With DFT-PBEsol, we obtain for Ti2Ni5Pd (I4/mmm) a formation energy of -0.50 eV/atom.

Calculations on WVTiN3 (P-6, #174) with MS-B86bl yield a calculated band gap of 0.00 eV.

Calculations on SrAu2ZnSn (I-4m2) with DFT-r2SCAN yield a resistivity at 300 K of 30.8 μΩ cm.

Calculations on Cu2TlCsBr3Cl (P1, #1) with PBEsol+D3 yield a calculated smallest direct gap of 2.576 eV.

Calculations on SrCaRuH6 (F-43m) with DFT (LDA) yield a mean electronic relative permittivity of 4.804, a long-wavelength refractive index (mean over directions) of 2.192 and a birefringence (extraordinary less ordinary index) of 0.000.

With DFT-HSE06, we obtain for SnHfO4 (I41/amd, #141) a calculated smallest direct gap of 4.258 eV.

With MEAM (force field), we obtain for AlCo7 (Fm-3m, #225) (+1.5% strain along the [001] axis, no transverse cell relaxation) an energy relative to the unstrained cell of 2.104 meV/atom and a uniaxial stress, positive in tension of 3.725 GPa.

Calculations on NiVC (P-62m, #189) with DFT (LDA) yield a density of states within about 0.2 eV of the Fermi level of 0.895 states/eV per atom and a largest spin moment on one atom of 0.000 μB.

Calculations on NaLuO2 (P63/mmc) (+2% uniaxial strain along [1-100], other dimensions held) with HLE17 yield a calculated band gap of 5.23 eV.

With MACE-MPA-0 (machine-learned potential), we obtain for GaBAs2 (R3m, #160) (under 5 GPa) a volume of 17.6 Å³/atom.

With DFT-r2SCAN, we obtain for Pt3MgO6 (Cmmm, #65) a volume of 11.3 Å³/atom.

With DFT-PBEsol, we obtain for GaAl2Zn9 (P-1, #2) a formation energy of 0.03 eV/atom.

With GFN1-xTB (tight binding), we obtain for monoclinic Ga2O3 ((001) in-plane biaxial strain of +2%, no out-of-plane cell relaxation) an energy relative to the unstrained cell of 7.781 meV/atom and a mean in-plane stress, positive in tension of 5.317 GPa.

With r2SCAN-L, we obtain for Zn3BeS4 (Amm2, #38) a calculated smallest direct gap of 2.956 eV.

With r2SCAN+SOC, we obtain for PdPt4MgSb (P4/mmm, #123) a volume of 16.9 Å³/atom.

With r2SCAN+rVV10, we obtain for ScHf4 (I4/m) a formation energy of 0.09 eV/atom.

Calculations on AlCdScO4 (R3m, #160) with PET-OMAD-S (machine-learned potential) (remark: without LO-TO splitting) yield a highest zone-center phonon of 691 cm-1.

In experiments on unstrained CuWO4 (P-1), the ordered moment is 0.67 μB (for Cu). Calculations on monoclinic wolframite-type CuWO4 (P2/c) (+3% biaxial strain in the (010) plane) with DFT-HSE06 (remark: not the ground state) yield a largest spin moment on one atom of 0.787 μB.

Calculations on HfIrCu (Cmcm) (-1.6% biaxial strain in the (010) plane) with AM05 yield a density of states within about 0.2 eV of the Fermi level of 0.541 states/eV per atom, an energy relative to the unstrained cell of 7.991 meV/atom and a mean in-plane stress, positive in tension of -5.045 GPa.

Calculations on Cu2ZrGe2 (I4/mmm, #139) with DFT-r2SCAN yield a formation energy of -0.32 eV/atom.

Calculations on Co2NiSi3P6 (C2) (+1.2% biaxial strain in the (010) plane) with DFT-PBEsol (remark: without LO-TO splitting) yield a highest zone-center phonon of 517 cm-1.

With SevenNet-0 (machine-learned potential), we obtain for CuYP2 (I-4m2, #119) a lowest optical phonon at the zone centre (negative if imaginary) of 94.39 cm⁻¹.

Calculations on HfTi2Al4 (I4/mmm) with DFT-PBEsol yield a bulk modulus of 119 GPa.

Calculations on MnCdSe2 (Pmm2, #25) with evGW@r2SCAN (remark: not the ground state) yield a calculated band gap of 1.41 eV.

Calculations on Zn2PdMo (P4/mmm, #123) (at the lattice parameters of NbPdZn2) with rVV10 (remark: doubtful: it relaxed to a cell whose proportions differ from the given one's by over 8%) yield a calculated band gap of 0.00 eV.

Calculations on Mo2CSi (Imm2, #44) with DFT-HSE06 (remark: doubtful: the cells may differ in a second way, such as a distortion that only some of them made, so their differences needn't come from the stated change) yield a density of states within about 0.2 eV of the Fermi level of 0.427 states/eV per atom and a mean Fermi velocity of 4.869 10⁵ m/s.

Calculations on GaCuSiSe4 (I-4, #82) with PET-OMAD-S (machine-learned potential) yield a bulk modulus of 44 GPa.

With DFT-r2SCAN, we obtain for GaYSc2N4 (C2/m, #12) (at the lattice parameters of Sc2InGaN4) a static dielectric constant of 82.3.

With DFT-PBEsol, we obtain for GaPOS3 (P1, #1) a calculated smallest direct gap of 2.959 eV.

Calculations on Fe2Co3Ge (P-3m1) (-3% uniaxial strain along [0001], other dimensions held) with DFT-r2SCAN yield a mean distance to the nearest neighbour of 2.391 Å, a shortest distance from Fe to its first shell of neighbours of 2.385 Å and a longest distance from Fe to its first shell of neighbours of 2.838 Å.

With CHGNet 0.3.0+D3(BJ) (machine-learned potential), we obtain for ordered In1.5Al0.5S3 (Cm, #8) a volume of 22.0 Å³/atom.

Calculations on Zn5HgSe2Te4 (P3m1, #156) with PET-OMAD-S (machine-learned potential) yield a volume of 27.2 Å³/atom.